Computed values

| Compound | Symmetry | Case | Functional | Remark | Result | observed |
|---|---|---|---|---|---|---|
| ZnAg₂Rb₃F₉ | P3̄m1 | - | r²SCAN shifted to the HSE06 gap | - | computed optical absorption onset relative to Eg 0.13 eV; direct optical absorption onset E_onset at 10 μm⁻¹ 0.73 eV; direct contribution to the absorption coefficient at 589 nm 31 per μm; theoretical maximum power conversion efficiency of a 0.5 μm thick solar cell from direct absorption 8.3 % | - |
| SrHo2CuO5 | Pnma | - | HSE06 hybrid DFT | 4f levels left out | computed electronic band gap 3.85 eV | - |
| Al₄MnBa | Pmma | - | r2SCAN meta-GGA | - | E_form -0.22 eV/atom | - |
| Fe₂Ca₂CP₂ | C2/m | - | r2SCAN meta-GGA | - | E_form -0.67 eV/atom | - |
| β-potassium tetrafluoroargentate(II) | - | - | r2SCAN meta-GGA | - | 44 component of the elastic stiffness tensor in Voigt notation 16.7 GPa; 55 component of the elastic stiffness tensor in Voigt notation 18.5 GPa; 66 component of the elastic stiffness tensor in Voigt notation 13.5 GPa; 15 component of the elastic stiffness tensor in Voigt notation 6.8 GPa; 25 component of the elastic stiffness tensor in Voigt notation 2.0 GPa; 35 component of the elastic stiffness tensor in Voigt notation 7.5 GPa | - |
| CeSr₂Tl₃Se₆ | C2/m | - | r²SCAN+rVV10 | - | Tl 6s partial density of states at the Fermi level per eV per Tl atom 0.51; Tl 6p partial density of states at the Fermi level per eV per Tl atom 0.023; Sr 4d partial density of states at the Fermi level per eV per Sr atom 0.13; Ce 5d partial density of states at the Fermi level per eV per Ce atom 0.16; Ce 4f partial density of states at the Fermi level per eV per Ce atom 1.18; Se 4p partial density of states at the Fermi level per eV per Se atom 0.59 | - |
| Ba2Cu6GaAl | R-3m | - | r2SCAN meta-GGA | - | unscreened plasma energy of the conduction electrons 3.39 eV; lowest plasmon energy 10.39 eV; plasmonic quality factor −ε1/ε2 at 633 nm 0.80; solar absorptance αs (opaque) 35 %; T_vis of a 10 nm film 38 %; hyperbolic bandwidth 0.00 eV | - |
| CuCoHf₂Ge₂ | P3m1 | - | r2SCAN meta-GGA | - | cell volume per atom 15.7 Å3/atom | - |
| cesium astatide | Pm3̄m | - | r²SCAN+rVV10 | - | electron effective mass m* 0.25 m_0 | - |
| RbMgMnCl5 | C2/c | - | r²SCAN+U+rVV10 | - | electron DOS effective mass 1.7 m_0; effective conduction band density of states (300 K) 5.8e+19 cm⁻³; energy of the next same-spin conduction band above the lowest conduction band 0.05 eV; hole effective mass 7.3 m_0; hole density-of-states effective mass 6.3 m_0; 300 K effective density of valence-band states NV 3.9e+20 cm⁻³ | - |
| nickel thiophosphate | C2/m | - | r²SCAN+rVV10 | - | average QTAIM charge of Ni 0.85 e; average QTAIM charge of P 1.20 e; average QTAIM charge of S -0.68 e | - |
| C₁₀H₈Br₂CdN₂ | Pban | - | r²SCAN+rVV10 | - | c-axis hole effective mass 0.42 m_0 | - |
| Zr2FePtBi2 | I-42d | - | r2SCAN meta-GGA | - | 11 component of the elastic stiffness tensor in Voigt notation 220 GPa; 12 component of the elastic stiffness tensor in Voigt notation 89.2 GPa; 13 component of the elastic stiffness tensor in Voigt notation 82.7 GPa; 33 component of the elastic stiffness tensor in Voigt notation 225 GPa; 44 component of the elastic stiffness tensor in Voigt notation 52.8 GPa; 66 component of the elastic stiffness tensor in Voigt notation 43.2 GPa | - |
| Se2S | P1 | - | r²SCAN+rVV10 | - | 11 component of the elastic stiffness tensor in Voigt notation 18.3 GPa; 12 component of the elastic stiffness tensor in Voigt notation 7.1 GPa; 13 component of the elastic stiffness tensor in Voigt notation 7.2 GPa; 22 component of the elastic stiffness tensor in Voigt notation 24.3 GPa; 23 component of the elastic stiffness tensor in Voigt notation 8.2 GPa; 33 component of the elastic stiffness tensor in Voigt notation 18.8 GPa | - |
| Cr₂RbCl₆ | P3̄1m | - | r²SCAN+U+rVV10 shifted to the HSE06 gap | - | no(589 nm) 1.79; refractive index along the c axis at 589 nm 1.84 | - |
| Yb₃B₅O₁₂ | Pmna | - | r2SCAN meta-GGA | - | Yb-projected spin moment magnitude from a calculation with spin-orbit coupling 0.85 μ_B; total spin moment (SOC included) 2.74 μB per formula unit | - |
| LaPd2GeSb | P4/nmm | - | r2SCAN meta-GGA | - | 11 component of the elastic stiffness tensor in Voigt notation 164 GPa; 12 component of the elastic stiffness tensor in Voigt notation 71.8 GPa; 13 component of the elastic stiffness tensor in Voigt notation 89.7 GPa; 33 component of the elastic stiffness tensor in Voigt notation 158 GPa; 44 component of the elastic stiffness tensor in Voigt notation 37.3 GPa; 66 component of the elastic stiffness tensor in Voigt notation 30.9 GPa | - |
| BaSi₂P₂ | P4₂mc | - | r2SCAN meta-GGA | - | EFG Vzz (P) -6.47 ×10²¹ V/m²; electric field gradient asymmetry η at the phosphorus nucleus 0.92 | - |
| Ru₃CoZr₄ | P4/mmm | 99Ru Mössbauer spectroscopy | r2SCAN meta-GGA | - | ⟨δ⟩ relative to Ru metal -0.02 mm/s | - |
| RhV₃Ta₂ | P6₃/mmc | - | r2SCAN meta-GGA | - | 11 component of the elastic stiffness tensor in Voigt notation 347 GPa; 12 component of the elastic stiffness tensor in Voigt notation 162 GPa; 13 component of the elastic stiffness tensor in Voigt notation 168 GPa; 33 component of the elastic stiffness tensor in Voigt notation 387 GPa; 44 component of the elastic stiffness tensor in Voigt notation 94.3 GPa | - |
| AlZnRh₂Co₂Ti₂ | P4̄m2 | - | r2SCAN meta-GGA | - | total magnetic moment per atom 0.00 Bohr magnetons per atom | - |
| Gd₃Sb₅O₁₂ | I4̄3m | - | r2SCAN meta-GGA | - | distance to the convex hull 0.0 meV per atom; cohesive energy per atom 5.31 eV/atom; D_calc 6.55 g/cm³; spin-orbit-corrected formation energy per atom -2.356 eV/atom | - |
| Rb8I3BrCl4 | R-3m | - | r²SCAN+rVV10 shifted to the HSE06 gap | - | no(589 nm) 1.65; refractive index along the c axis at 589 nm 1.66 | - |
| ilmenite silver antimonate | R3̄ | - | r2SCAN meta-GGA | - | computed minimum vertical band gap in the presence of SOC 0.65 eV | AgSbO3 (Fd-3m): optical gap = 2.3 eV (at room temperature, by spectroscopic ellipsometry, on a polished pressed pellet) |
| PdHgKF₆ | C2 | - | r2SCAN meta-GGA | - | 3p orbital population per K atom (occupied states) 6.0; centre of gravity of the occupied K 3p states with respect to the top of the valence band -11.20 eV; 5d orbital population per Hg atom (occupied states) 9.9; centre of gravity of the occupied Hg 5d states with respect to the top of the valence band -4.96 eV; 4d orbital population per Pd atom (occupied states) 7.9; centre of gravity of the occupied Pd 4d states with respect to the top of the valence band -2.97 eV | - |
| In₂Pt₃Si | Cmcm | - | r2SCAN meta-GGA | - | (ρλ)_max (worst transport axis) 22.5 ×10⁻¹⁶ Ω m² | - |
| Ga₂RhNb | P4/mmm | - | r2SCAN meta-GGA | - | interband imaginary permittivity ε″ at 3 eV 16; interband imaginary permittivity ε″ at 5 eV 8.7 | - |
| strontium nitride fluoride | R3m | - | r2SCAN meta-GGA | elastically unstable | 11 component of the elastic stiffness tensor in Voigt notation 118 GPa; 12 component of the elastic stiffness tensor in Voigt notation 37.1 GPa; 13 component of the elastic stiffness tensor in Voigt notation 15.9 GPa; 33 component of the elastic stiffness tensor in Voigt notation 120 GPa; 44 component of the elastic stiffness tensor in Voigt notation -4.6 GPa; 14 component of the elastic stiffness tensor in Voigt notation -6.1 GPa | - |
| YSiTe₃ | P3̄1m | - | GW (G0W0 from r²SCAN) | - | computed Eg^dir 2.09 eV; quasiparticle weight at the valence band maximum 0.77; Z(CBM) 0.78; computed band gap with SOC 1.65 eV; computed minimum vertical band gap in the presence of SOC 1.93 eV | - |
| C₂₀H₁₀Br₂N₂ | C2/c | - | r²SCAN+rVV10 | - | hole effective mass at 2° from the c* axis 1.5 m_0; m* of holes at 2° from the a-axis 3.5 m_0 | - |
| CoInAs | Pmn21 | - | r2SCAN meta-GGA | - | interband imaginary permittivity ε″ at 0.5 eV 18; interband imaginary permittivity ε″ at 0.75 eV 16; interband imaginary permittivity ε″ at 1 eV 26; interband imaginary permittivity ε″ at 1.25 eV 23; interband imaginary permittivity ε″ at 1.5 eV 24; interband imaginary permittivity ε″ at 2 eV 26 | - |
| Heusler InMnPd₂ | - | - | r2SCAN meta-GGA | - | total magnetic moment per atom 1.11 Bohr magnetons per atom | - |